Benchmark for La2Br5 (P21/m)

### Volume
| source | value | notes |
|---|---|---|
| expt. | 32.13 Å³/atom | diffraction |
| r2SCAN+rVV10 | 32.01 Å³/atom | calculated |